Simulation summary

Within r2SCAN+rVV10, CuPdF5 in C2/c is found to have a copper site moment of 0.88 Bohr magnetons and a palladium site moment of 0.48 Bohr magnetons.
Within DFT-r2SCAN, monoclinic MnV3(PO4)4 in #6 is found to have a manganese site moment of 3.68 Bohr magnetons.
tetragonal ZrMn4Al8 in #139 was studied in DFT-r2SCAN, where its zirconium site moment equals -0.33 Bohr magnetons and its manganese site moment equals 2.66 Bohr magnetons.
When CuCr2O4 (I41/amd) is measured, the ordered moment is 0.85 μB (for Cu, at 2 K, by neutron diffraction, on a powder) and the ordered moment is 2.61 μB (for Cr, the total of its ferrimagnetic and antiferromagnetic components, at 2 K, by neutron diffraction, on a powder). Within r2SCAN+U, tetragonal CuCr2O4 in #141 is found to have a copper site moment of -0.58 Bohr magnetons, a chromium site moment of 2.40 Bohr magnetons and an oxygen site moment of -0.05 Bohr magnetons.
Cr2Se2IBr in Pmm2 was studied in r2SCAN+rVV10, where its iodine site moment equals -0.03 Bohr magnetons.
KPuSnS3 in P21/m was studied in r2SCAN+rVV10, where its plutonium site moment equals 4.71 Bohr magnetons.
Within r2SCAN+rVV10, tetragonal Na2PaBr6 in #136 is found to have a protactinium site moment of 0.97 Bohr magnetons.
monoclinic SrVI4 in #12 was studied in r2SCAN+U+rVV10, where its vanadium site moment equals 2.73 Bohr magnetons.